Formula & Symmetry & Case & Method & Remark & Result & experiment \\
\hline
half-Heusler BiNiY & - & - & DFT (LDA) & - & Voigt–Reuss–Hill shear modulus 60.58 GPa; VRH-averaged elastic modulus E 151.5 GPa; elastic stiffness constant C$_{11}$ 203.2 GPa; elastic stiffness constant C$_{12}$ 50.19 GPa; elastic stiffness constant C$_{44}$ 51.80 GPa & - \\
CaLi$_{2}$ & I4/mmm & - & DFT (LDA) & - & enthalpy of formation 0.01 eV atom⁻¹ & CaLi2 (P63/mmc): formation enthalpy = -8.701 kJ/mol (solution calorimetry in liquid Sn) \\
t-zirconia & - & - & AM05 & - & incompressibility 199 GPa & ZrO2 (P21/c): bulk modulus = 159 GPa (powder, 298 K, synchrotron X-ray diffraction under hydrostatic pressure) \\
alpha-Si3N4 & P31c & - & DFT (LDA) & - & calculated minimum direct band gap 4.626 eV & optical gap = 5.6 eV (powder, diffuse reflectance edge) \\
lead metastannate & P4mm & P = 4 GPa & PET-OMat-S (machine-learned potential) & - & enthalpy relative to the Pm$\bar{3}$m phase -16.14 meV per atom & - \\
LiMnS$_{2}$ & C2/m & - & DFT-PBEsol & not the ground state & density of electronic states g(E) within roughly 0.4 eV on either side of the Fermi level 0.576 states/eV per atom; largest on-site spin moment 2.653 Bohr magnetons & - \\
CrFe$_{3}$Se$_{4}$Tl$_{2}$ & P$\bar{4}$m2 & - & rev-vdW-DF2 & - & enthalpy of formation -0.19 eV atom⁻¹ & - \\
hexagonal sodium antimonide & P6$_{3}$/mmc & (0001) biaxial strain, ε = +1.5% & DFT-PBEsol & without LO-TO splitting & ω$_{max}$(Γ) 203 cm-1 & - \\
CdSSe$_{2}$Zn$_{2}$ & Cm & uniaxial strain ∥ [100]: +0.5% & PET-OMat-S (machine-learned potential) & - & volume per atom 24.4 Å3/atom & - \\
ReW$_{3}$ & Immm & uniaxial strain ∥ [010]: +1.6% & SCAN & - & density of electronic states g(E) within roughly 0.2 eV on either side of the Fermi level 0.591 states/eV per atom; mean Fermi velocity ⟨v$_{F}$⟩ 6.676 10⁵ m/s & - \\
HfO$_{8}$Sn$_{3}$ & C2/m & (001) biaxial strain, ε = +2.4% & r2SCAN+rVV10 & - & calculated band-gap energy 2.41 eV & - \\
Hf$_{3}$O$_{8}$Sn & Pmm2 & - & DFT-PBE & - & electron effective mass m* 0.45 m_0 & - \\
AsNa$_{3}$Se$_{4}$ & P$\bar{4}$2$_{1}$c & (001) biaxial strain, ε = +2.25% & DFT-PBEsol & doubtful: the cell may not be fully relaxed & length of lattice vector c 7.189 Å; D$_{calc}$ 3.837 g cm⁻³; d$_{min}$(Na–first shell) 2.965 Å; longest Na–X distance (X = first-shell neighbor) 3.730 Å; perpendicular strain ε$_{⊥}$ along the (001) normal -1.696 % & - \\
BST50 & P4/mmm & - & DFT-PBE & without LO-TO splitting & ω$_{max}$(Γ) 685 cm-1 & - \\
Fe2CoNi & P4/mmm & -0.5% biaxial strain in the (001) plane & DFT-PBE & - & magnetic moment per atom 2.02 Bohr magnetons per atom & - \\
GeO$_{6}$Si$_{2}$ & C2 & - & GW (G₀W₀@PBE) & - & calculated minimum direct band gap 8.165 eV & - \\